{"formula": "AsN₂O₂Sb", "sg": "P1, #1", "xc": "DFT (PBEsol)", "volume [Å^3/atom]": 17.4}
{"formula": "InRh₂V₂", "sg": "I4/mmm, #139", "xc": "DFT (PBEsol)", "volume [Å^3/atom]": 14.5}
{"formula": "AsCaHMn", "sg": "P4/nmm, #129", "xc": "r2SCAN meta-GGA", "remark": "doubtful", "volume [Å^3/atom]": 17.2}
{"formula": "MgNi6In5", "sg": "C2/m", "xc": "r2SCAN meta-GGA", "volume [Å^3/atom]": 14.9}
{"formula": "Cd₂Pd₂Sr₃", "sg": "Immm, #71", "xc": "PET-OMat-S (machine-learned potential)", "volume [Å^3/atom]": 30.0}
{"formula": "ordered Zr₀.₅Ti₁.₅Ge", "sg": "Fmm2, #42", "xc": "DFT (PBEsol)", "remark": "doubtful: it relaxed to a cell whose proportions differ from the given one's by over 8%", "volume [Å^3/atom]": 16.7}
{"formula": "Al₃Ba₂H₃RaSi₃", "sg": "R3, #146", "xc": "r2SCAN meta-GGA", "volume [Å^3/atom]": 21.6}
{"formula": "FeGaHfRu", "sg": "F-43m, #216", "xc": "r2SCAN meta-GGA", "volume [Å^3/atom]": 14.5}
{"formula": "SnTa₂W", "sg": "Ama2, #40", "xc": "r2SCAN meta-GGA", "volume [Å^3/atom]": 17.9}
{"formula": "HfNb₂Sn₂Zr", "sg": "Fmm2, #42", "xc": "r2SCAN meta-GGA", "volume [Å^3/atom]": 21.1}
{"formula": "Au₃HfHgLi", "sg": "Cm, #8", "xc": "r2SCAN meta-GGA", "volume [Å^3/atom]": 18.4}
{"formula": "BaTiO3", "sg": "C2/m", "xc": "r2SCAN meta-GGA", "volume [Å^3/atom]": 16.4, "lab value": "BaTiO3 (R3m): volume 12.84 Å³/atom (diffraction)"}
{"formula": "Ag₃Ba₂Ge₃InLi", "sg": "P-4m2, #115", "xc": "PET-OMat-S (machine-learned potential)", "volume [Å^3/atom]": 24.6}
{"formula": "Cu₂Ga₄P₂S₃Se", "sg": "C2, #5", "xc": "PET-OMAD-S (machine-learned potential)", "volume [Å^3/atom]": 19.4}
{"formula": "Cu₂Ni₇", "sg": "P-31m, #162", "xc": "r2SCAN meta-GGA", "remark": "doubtful", "volume [Å^3/atom]": 10.7}
{"formula": "Ni2Se3", "sg": "R-3c", "xc": "PET-OMat-S (machine-learned potential)", "volume [Å^3/atom]": 17.4}